DFT results

When Ta2VWN4 (P3m1) (-3.6% biaxial strain in the (0001) plane, other dimensions held) is calculated with r²SCAN, the electronic DOS in a window of about ±0.2 eV centered on the Fermi energy is 0.215 states/eV per atom, the total energy per atom referenced to zero strain is 76.87 meV/atom and the mean in-plane stress σ_∥ (positive = tensile) is -36.44 GPa.

We ran PBEsol on In4GaBN6 (P3) (remark: doubtful: the gap is so narrow that the bands may be inverted) and found that its CBM effective mass is 0.06 m_0.

When C52H46O4 (P-1) (under 2 GPa) is calculated with PET-MAD-S 1.6+D3(BJ) (machine-learned potential) (remark: without LO-TO splitting), the highest phonon wavenumber at q = 0 (without LO–TO splitting) is 3301 1/cm.

We ran PBEsol on chalcopyrite CuGaS2 (uniaxial [110] strain of -2%) and found that its hole effective mass (harmonic mean over directions) is 0.360 m_0, its total energy per atom referenced to zero strain is 2.451 meV/atom and its uniaxial tensile stress (negative in compression) is -2.046 GPa. When unstrained CuGaS2 (chalcopyrite, I-42d) is measured, the hole mass is 0.69 m_e.

We ran rVV10 on C8H6I4 (P-1) and found that its calculated bandgap energy is 2.20 eV.

We ran r²SCAN+rVV10 on Sr2Pb4O4BrCl3 (P1) and found that its distance from chlorine to the furthest atom in its first coordination sphere is 2.884 Å.

We ran SOGGA on Sr2FeNbO6 (C2/m) (remark: not the ground state) and found that its electronic DOS in a window of about ±0.2 eV centered on the Fermi energy is 0.199 states/eV per atom, its spin polarisation near the Fermi level is 14.18 % and its largest single-site spin moment (m_max) is 3.891 μB.

We ran r²SCAN on Hf4Pt4Zn3Cd (P-1) and found that its unit cell dimension a is 4.964 Å, its lattice constant b is 6.914 Å, its cell parameter along the c axis is 6.916 Å, its ρ_calc is 14.35 g/cm^3, its mean nearest-neighbour (NN) spacing is 2.679 Å and its min. Zn–1NN distance is 2.595 Å.

When AgHgSI (Pmma) (+2.4% biaxial strain in the (001) plane) is calculated with r²SCAN, the unit cell dimension a is 10.54 Å, the lattice constant b is 4.767 Å, the cell parameter along the c axis is 9.628 Å, the ρ_calc is 6.416 g/cm^3, the mean nearest-neighbour (NN) spacing is 2.589 Å and the min. S–1NN distance is 2.391 Å. In the lab, AgHgSI (Pmma) shows a = 10.159, b = 4.647, c = 9.849 Å (on the paper's own axes). In the lab, unstrained AgHgSI (high-temperature orthorhombic) shows a density of 6.67 g/cm³ (directly measured density).

When WNi3 (Pmmn) is calculated with LDA, the electronic DOS in a window of about ±0.4 eV centered on the Fermi energy is 0.686 states/eV per atom.

When a free-standing 2D crystal of PbFI is calculated with GW (G0W0 from r²SCAN), the calculated bandgap energy is 4.03 eV.

We ran r²SCAN on Zr5In3 (Cmmm) and found that its formation energy from the elements is -0.33 eV atom⁻¹.

We ran TASK on ZnO (P3m1) ((0001) in-plane biaxial strain of +3.6%) and found that its CBM effective mass is 0.25 m_0. Experiment gives unstrained ZnO (P63mc) an electron mass of 0.24 mₑ.

We ran HSE06 on Zn2GaAl (C2/m) ((001) in-plane biaxial strain of +1.2%) and found that its mean in-plane stress σ_∥ (positive = tensile) is 1.877 GPa.

When Pd6AuCu (P4/mmm) (uniaxial [001] strain of +2.4%) is calculated with r²SCAN, the electronic DOS in a window of about ±0.2 eV centered on the Fermi energy is 0.987 states/eV per atom, the total energy per atom referenced to zero strain is 2.551 meV/atom and the uniaxial tensile stress (negative in compression) is 2.260 GPa.

We ran PBEsol+SOC on Lu3ZrAs4 (Cmmm) and found that its electronic DOS in a window of about ±0.2 eV centered on the Fermi energy is 0.246 states/eV per atom.